Experimentally, WV2O6 (P42/mnm) has an ordered moment of 0.9 μB (for V, neutron powder diffraction). At the r2SCAN+D3(BJ)-ATM level, WV2O6 [No. 136] shows a density of electronic states g(E) within roughly 0.4 eV on either side of the Fermi level of 0.369 states/eV per atom, a degree of spin polarisation around EF of 99.23 % and a maximum site-projected spin moment of 1.566 μB.